Simulation summary

Formula, Symmetry, System, Functional, Remark, Atomic volume [Å³/atom], expt.
L10 NiPt, P4/mmm, -, PBE, -, 13.4, -
ScCu2InO4, C2/m, -, PBEsol+U, -, 13.3, -
δ-LiV2O5, -, -, LDA, -, 11.8, volume 12.53 Å³/atom (diffraction)
TaOS, #65, under an applied pressure of 8 GPa, PBE, -, 15.0, -
Pt2Bi, #129, -, SevenNet-l3i5 (machine-learned potential), doubtful: it relaxed to a cell whose proportions differ from the given one's by over 8%, 20.2, -
Cd3SeTe2, #156, uniaxial strain ε = +0.5% along [1-100], PET-MAD-S 1.6 (machine-learned potential), -, 33.1, -
Ba2MnNiO6, #123, uniaxial strain ε = -0.5% along [110], PET-OMat-S (machine-learned potential), -, 13.2, -
MoSi2-type Au2Al, I4/mmm, at 8 GPa, EAM (force field), -, 16.2, -